{"formula": "TlNi2GeO3(AsO4)", "sg": "R-3", "case": "(0001)-oriented surface", "xc": "r²SCAN+U", "γ_surf [J/m²]": 0.1}
{"formula": "Cs3KSn4P4(0001) slab", "sg": "P6_3mc", "xc": "r2SCAN meta-GGA", "remark": "may be polar", "γ_surf [J/m²]": 0.6}
{"formula": "Co2FeSi", "sg": "Fm-3m", "xc": "r2SCAN meta-GGA", "max. atomic moment [μ_B]": 3.10, "volume magnetization μ_0M [T]": 1.59, "magnitude of the spin polarization at the Fermi level [%]": 70, "expt.": "ordered moment 2.6 μB (L2_1 full Heusler, for Fe, 300 K, XMCD at L2), saturation magnetisation 1.508 T (L21)"}
{"formula": "CaRe9Ru50", "sg": "P-62m", "xc": "r2SCAN meta-GGA", "γ (most stable face and termination) [J/m²]": 0.58, "work function Φ for the most stable facet and termination [eV]": 2.45}